First-principles data

| compound | space group | system | functional | remark | result | observed |
|---|---|---|---|---|---|---|
| Si | Ia-3 | - | GFN1-xTB (tight binding) | - | volume 20 Å³ per atom | volume = 18.26 Å³/atom (diffraction) |
| Cr₃V₅ | R32 | - | HSE | - | density of states within about 0.4 eV of the Fermi level 0.684 states/eV per atom; highest zone-centre vibration of the computed cell 323.3 cm⁻¹; energy of mixing from Cr and V in the Pm-3n structure -25.06 meV/atom | - |
| AuHfPd₄ | F-43m | - | MACE-MPA-0 (machine-learned potential) | - | bulk modulus 175 GPa | - |
| ordered SrSe₀.₂₅Te₀.₅S₀.₂₅ | Cmmm | - | TASK | - | calculated band gap 3.3 eV | - |
| BaSrSc4S4Se4 | C222 | - | GGA-PBEsol | - | mean electron effective mass 0.78 electron masses | - |
| GaInO₄Zn | R3m | (0001) plane strained biaxially by -1% | optPBE-vdW | - | calculated band gap 1.1 eV | unstrained GaInO4Zn (R-3m): band gap = 3.5 eV (single crystal) |
| Hf2N2Se | Immm | - | TASK | doubtful | mean electron effective mass 0.46 electron masses | - |
| Pb2HgSSe2 | P3m1 | on the lattice of Cd2HgSSe2 | r²SCAN | doubtful: a control may not isolate what it is meant to, or may not be quite as described | lowest optical phonon at the zone centre (negative if imaginary) -33.51 cm⁻¹ | - |
| CsCaIrH6 | F-43m | - | PET-OMat-S+D3(BJ) (machine-learned potential) | - | lowest optical phonon at the zone centre (negative if imaginary) 66.57 cm⁻¹ | - |
| La2Ni2GeAs | P-6m2 | - | GGA-PBEsol | - | formation energy -0.9 eV per atom | - |
| infinite-layer CaCuO₂ | - | under biaxial strain of +3% in the (100) plane, other dimensions fixed | HSE | without LO-TO splitting | highest zone-center phonon frequency 585 cm⁻¹ | CaCuO2 (infinite-layer, P4/mmm): highest zone-centre phonon = 573 cm⁻¹ (film, 300 K, infrared reflectivity) |
| KPb₂RbS₃ | Cm | - | BEEF-vdW | - | volume 35 Å³ per atom | - |
| CoPd₂Sc₃ | P4/mmm | - | BLYP | - | density of states within about 0.2 eV of the Fermi level 0.596 states/eV per atom; spin polarisation near the Fermi level 7.37 %; largest spin moment on one atom 0.776 μB | - |
| NaAgMgSnS4 | I-4 | - | r²SCAN | - | lowest optical phonon at the zone centre (negative if imaginary) 50.28 cm⁻¹; mean electronic relative permittivity 4.700; long-wavelength refractive index (mean over directions) 2.168 | - |
| ordered K₀.₅Na₀.₅Mg₀.₂₅Zn₀.₇₅P | Fmm2 | +2% uniaxial deformation along [100] | MACE-MPA-0 (machine-learned potential) | - | energy relative to the unstrained cell 1.663 meV/atom; uniaxial stress, positive in tension 1.197 GPa | - |
| WIrTiAl | F-43m | - | HSE | - | calculated band gap 0.0 eV | - |
| ordered K₀.₅Na₀.₅TlO | Cm | - | r2SCAN+D3(BJ)-ATM | - | calculated band gap 1.4 eV | - |
| ordered ZnSe₀.₃₇₅Te₀.₆₂₅ | P3m1 | - | HSE | - | calculated smallest direct gap 1.501 eV; hole mass (harmonic mean over directions) 0.302 m_e | - |
| HfZr3Ge2N2 | P3m1 | - | HISS | - | calculated band gap 0.0 eV | - |
| Sr2Hf3O8 | C2/m | - | vdW-DF-cx | doubtful: it includes the strain energy of another functional's geometry | formation energy -3.6 eV per atom | - |
| Na₃Pd | I4/mmm | - | MACE-MPA-0 (machine-learned potential) | - | volume 23 Å³ per atom | - |
| Mg₂S₃SeSi | P1 | - | r²SCAN | - | density 2.584 g/cm³; mean distance to the nearest neighbour 2.249 Å; lattice constant a 5.376 Å; lattice constant b 5.452 Å; lattice constant c 6.671 Å; mean distance from the Mg site to its 4 nearest neighbours 2.492 Å | - |
| BrF₃K₂Pd | Amm2 | - | AM05 | doubtful | hole mass (harmonic mean over directions) 1.880 m_e | - |
| rhombohedral AlLaO₃ | - | under biaxial strain of -4.5% in the (0001) plane, other dimensions fixed | vdW-DF-cx | - | energy relative to the unstrained cell 75.41 meV/atom; mean in-plane stress, positive in tension -27.49 GPa | - |
| AuIrO₂ | P6₃/mmc | - | r²SCAN | doubtful: two programs disagree under PBEsol | hole mass (harmonic mean over directions) 2.509 m_e | - |
| AlAuS₄Sn | I-4 | - | optB86b-vdW | - | hole mass (harmonic mean over directions) 0.413 m_e | - |
| BaO₆Os₂ | P-31m | - | SevenNet-l3i5 (machine-learned potential) | - | lowest optical phonon at the zone centre (negative if imaginary) 80.02 cm⁻¹ | - |
| BiRh₂SbZr₂ | P-4m2 | - | r²SCAN | doubtful | static dielectric constant 23 | - |
| MgO₃Ti | R32 | - | PBEsol+U | - | volume 11 Å³ per atom | MgO3Ti (R-3): volume = 10.25 Å³/atom (diffraction) |
| K₂PbSTe | P2₁/m | [100], [010] shear strain component = +2.4% | HSE | - | calculated band gap 1.7 eV | - |
| CCaFO₃Rb | P-6m2 | lattice parameters set to RbSrCO₃F values | r2SCAN+D3(BJ) | - | static dielectric constant 10 | - |
| ordered HgS₀.₂Se₀.₈ | I-4 | - | PET-OMat-S (machine-learned potential) | - | volume 30 Å³ per atom | - |